## HfZrS4 [P2/m], sheet, 2 layers
PBE+D3(BJ) results
VBM depth below vacuum: 6.34 eV

## AlBNAs [Cm], (010) surface, 5.3 Å film
LDA results
CBM depth below vacuum: 4.15 eV

## hexagonal FeCo₅ [P6̄m2]
PBEsol results
lattice parameter a: 2.455 Å
c-axis lattice parameter: 12.05 Å
density ρ: 9.259 g/cm^3
average nearest-neighbor distance: 2.437 Å
shortest interatomic distance d_min: 2.432 Å

## cubic Sn₃Si₅ [P4̄3m]
r²SCAN+rVV10 results
remark: doubtful: it includes the strain energy of another functional's geometry
formation energy: 0.14 eV/atom

## HfSSe [P3m1]
PBE results
calculated band gap: 0.54 eV

## monoclinic Mg₂ZnO₃ [C2/m], (010)-oriented surface, 9.1 Å thick layer
HSE06@PBE results
VBM depth below vacuum: 6.53 eV

## tetragonal Ba₂HfZrO₆ [P4/mmm]
PBEsol results
lattice parameter a: 4.172 Å
c-axis lattice parameter: 8.346 Å

## monoclinic Sn₂Si₂CGe₃ [Pm], substitutional Sb on the Sn site (Sb_Sn) (next to 2 C), doped with 25% antimony
RPBE results
DOS near EF (about ±0.4 eV): 0.143 states/eV per atom

## trigonal Mg₂AsI [P3m1], (112̄0)-oriented surface, 8.2 Å thick layer
PBE results
VBM depth below vacuum: 4.88 eV

## Ga2TeSe [R3m], neutral Se vacancy, 28-atom cell, from the pure elements
PBE+D3(BJ) results
defect formation energy: 3.17 eV

## pyrite platinum diphosphide, (001)-oriented surface, 11.4 Å thick layer
MACE-MPA-0 (machine-learned potential) results
surface energy per unit area: 1.25 J/m^2

## HfWO4 [P21/c], (001) surface, 10.2 Å film
LDA results
VBM depth below vacuum: 4.21 eV

## monoclinic BeGeAs₂ [Cm]
optB88-vdW results
DOS near EF (about ±0.4 eV): 0.078 states/eV per atom

## cubic zinc hexafluorozirconate
r2SCAN results
calculated widest DOS gap near the Fermi level EF: 6.956 eV
calculated occupied-unoccupied gap: 6.956 eV

## Rh [Fm-3m], (311) surface, 12.5 Å film
PBEsol results
electron work function: 4.89 eV
expt.: Rh (fcc, Fm-3m): work function 4.75 eV (polycrystal)

## cubic Ti₃NbC₄ [Pm3̄m]
PBEsol results
remark: doubtful
enthalpy of mixing ΔH_mix from the Fm3̄m end members TiC and NbC: -29.22 meV per atom

## CrMnSb2 [Pnnm]
r2SCAN results
DOS near EF (about ±0.4 eV): 0.359 states/eV per atom
spin polarization near the Fermi level: 38.78 %
largest on-site spin moment: 3.898 μ_B

## M'-lutetium tantalate [P2/c]
PBEsol results
V/N: 11.8 Å^3/atom
expt.: volume 11.92 Å³/atom (diffraction)

## GaAs [P63/mmc], (11-20) surface, 3.8 Å film
PBE results
electron work function: 5.38 eV
expt.: GaAs (F-43m): work function 4.7 eV (p-type)

## ZrSnS4 [P2/m], sheet, 2 layers
PBEsol results
remark: doubtful: the gap is so narrow that the bands may be crossed or inverted
calculated band gap: 0.13 eV

## orthorhombic iron monoboride (FeB) [Pnma], (001)-oriented surface, 4.0 Å thick layer
PBE results
remark: doubtful: it includes the strain energy of another functional's geometry
surface energy per unit area: 2.63 J/m^2

## GaAlP2 [Cm], neutral Ga vacancy (site 2 of 2), 32-atom cell
LDA results
net spin magnetic moment per cell: 1.085 μ_B
largest on-site spin moment: 0.153 μ_B

## orthorhombic barium chloride [Pnma], substitutional La on the Ba site (La_Ba), doped with 25% lanthanum
PBEsol results
lattice parameter a: 7.894 Å
cell parameter along the b axis: 4.412 Å
c-axis lattice parameter: 9.378 Å
average bond length at the dopant site (9 nearest neighbors): 3.143 Å
ΔV_atom/V_atom: -4.117 %

## SrPbZrTiO6 [I-4], (100) surface, 8.6 Å film
PBE results
average nearest-neighbor distance: 2.061 Å
geometric slab thickness excluding atomic radii: 7.783 Å
shortest interatomic distance d_min: 1.762 Å